DFT results

At the MACE-MPA-0 (machine-learned potential) level, Cd6ZnS7 (I-4m2) shows a volume of 25 Å³ per atom.

According to rSCAN, WTiO4 (I-4m2) has a volume of 11 Å³ per atom.

At the PET-MAD-S 1.6+D3(BJ) (machine-learned potential) level, CdIn2S4 (Fd-3m) shows a volume of 23 Å³ per atom. In the lab, CdIn2S4 (Fd-3m) shows a volume of 22.48 Å³/atom (diffraction).

According to MACE-MPA-0 (machine-learned potential), Mn2ZrTiO6 (R3) (+2.4% biaxial strain in the (0001) plane) (remark: not the ground state) has a volume of 13 Å³ per atom.

At the EAM (force field) level, WMoAl10 (P312) (-1% uniaxial strain along [11-20]) shows a volume of 17 Å³ per atom.

According to SevenNet-l3i5 (machine-learned potential), Cr3Fe3Ge2 (Amm2) has a volume of 12 Å³ per atom.

At the r2SCAN level, MgCdZn2O4 (P4mm) shows a volume of 14 Å³ per atom.

According to r²SCAN+D3(BJ), Se (R-3) has a volume of 27 Å³ per atom. Measurements on it find a volume of 27.51 Å³/atom (diffraction).

At the PET-MAD-S 1.6 (machine-learned potential) level, Hf3CN2 (P-3m1) (-0.8% biaxial strain in the (0001) plane) shows a volume of 12 Å³ per atom.

According to r2SCAN, InGaSbAs (R3m) has a volume of 29 Å³ per atom.

According to PBEsol, K5AgTe3 (P-62m) has a volume of 43 Å³ per atom.

At the PET-OMat-S (machine-learned potential) level, In5GaSb6 (C2/m) shows a volume of 28 Å³ per atom.

According to SevenNet-0 (machine-learned potential), ordered W0.5Mo0.5N (P3m1) (-2% biaxial strain in the (0001) plane) has a volume of 10 Å³ per atom.

At the PBE+D3(BJ) level, MoSSe (P-6m2) (-1.6% uniaxial strain along [1-100]) shows a volume of 18 Å³ per atom.

According to PET-MAD-S 1.6 (machine-learned potential), CuPt-ordered GaP0.5As0.5 (R3m order with 50% unlike pairs) has a volume of 21 Å³ per atom.

At the PBE level, CaPd2Ge2 (I4/mmm) shows a volume of 19 Å³ per atom.

According to PET-MAD-S 1.6 (machine-learned potential), HfTa2NbC4 (I4/mmm) (+2.25% biaxial strain in the (110) plane) has a volume of 12 Å³ per atom.

According to PET-OMat-S (machine-learned potential), Nb2ZrPdSi4 (Pm) has a volume of 16 Å³ per atom.

At the r2SCAN level, ordered Cd0.5Hg0.5Te (P3m1) (at 4 GPa) shows a volume of 33 Å³ per atom.

According to PET-OMat-S (machine-learned potential), InGaAlSb3 (P3m1) has a volume of 32 Å³ per atom.

At the MACE-MPA-0 (machine-learned potential) level, ordered Ge1.5Si1.5N4 (R3) (+0.5% biaxial strain in the (0001) plane) shows a volume of 11 Å³ per atom.

According to PBEsol, Y2PdInSi4 (P4/mmm) has a volume of 18 Å³ per atom.

At the PBEsol level, NaYBi6 (P4/mmm) (+2.25% uniaxial strain along [001]) shows a volume of 29 Å³ per atom.

According to GFN1-xTB (tight binding), TiSSe (P-3m1) (+1% uniaxial strain along [1-100]) (remark: doubtful: it relaxed to a cell whose proportions differ from the given one's by over 8%) has a volume of 18 Å³ per atom.